With HSE, we obtain for monoclinic Eu4O4SeS [C2/m, #12] a magnetic moment of 2.4 μB per atom.

With PBEsol+SOC, we obtain for hexagonal Co2Ru3Ta [P-6m2, #187] a magnetic moment of 0.4 μB per atom.

Calculations on CoNiAg4 [P4/mmm] (on the lattice of CoNiCu4) with r2SCAN+rVV10 yield a magnetic moment of 0.3 μB per atom.

Calculations on rhombohedral IrLa6O12 [R-3, #148] (+0.8% strain applied along the [0001] axis) with GGA-PBEsol yield a magnetic moment of 0.2 μB per atom.

In the lab, MnCo2Ge (Fm-3m) shows a net moment of 1.25 μB/atom (at 5 K, by SQUID magnetometry, on a polycrystal). Calculations on MnCo2Ge [Fm-3m] with MS2 yield a magnetic moment of 1.2 μB per atom.

Calculations on hexagonal V3WS8 [P-6m2, #187] (keeping the WMo3S8 lattice) with rVV10 yield a magnetic moment of 0.2 μB per atom.

With HSE, we obtain for tetragonal CrSr2O2Cl2 [I4/mmm, #139] (remark: not the ground state) a magnetic moment of 0.6 μB per atom.

With GGA-PBEsol, we obtain for TiNiGe [P-6m2] (on the lattice of TiIrGe) (remark: doubtful) a magnetic moment of 0.0 μB per atom.

With WC, we obtain for hexagonal ZnAuNd2Si2 [P-6m2, #187] a magnetic moment of 1.2 μB per atom.

With MGGAC, we obtain for monoclinic Ni10PtFe [C2/m, #12] (ε = -2.4% along [010], all other strain components zero) a magnetic moment of 0.9 μB per atom.

Calculations on tetragonal AgMn3As [P-4m2, #115] with MS1 yield a magnetic moment of 0.0 μB per atom.

With r²SCAN, we obtain for rhombohedral V2ZrN3 [R32, #155] (keeping the ZrNb2N3 lattice) a magnetic moment of 0.2 μB per atom.